Computed values

PbZnTe2 (I4/mcm) by DFT-PBE → V/N 29.4 Å^3/atom
Cu6MgO4 (P63mc) by MACE-MPA-0 (machine-learned potential) → minimum optical phonon frequency ω_min at the Γ point (imaginary modes negative) -107.9 cm^-1
TaMoSeSTe2 (P3m1) by DFT-r2SCAN → density of electronic states g(E) within roughly 0.2 eV on either side of the Fermi level 0.516 states/eV per atom
ordered Mg0.5Zn0.5O (R3m), at 8 gigapascals by rigid-ion Morse (force field) → V/N 11.3 Å^3/atom
tetragonal BaTiO3 (P4mm), (001) biaxial strain, ε = +0.75% by rigid-ion Morse (force field) (remark: doubtful) → V/N 12.9 Å^3/atom [measured: unstrained BaTiO3 (P4mm): volume 12.86 Å³/atom (diffraction)]
BiTaO4 (I41/amd) by DFT-PBEsol → energy relative to the Cmmm phase 13.02 meV atom⁻¹
SrBiCuS3 (Cmcm) by DFT-PBE (remark: doubtful) → orientationally averaged effective hole mass (harmonic average) 1.512 m₀
ordered In0.5Ga0.5N (P3m1), at 8 gigapascals by vdW-DF-C09 (remark: without LO-TO splitting) → highest phonon wavenumber at q = 0 (without LO–TO splitting) 683 cm^-1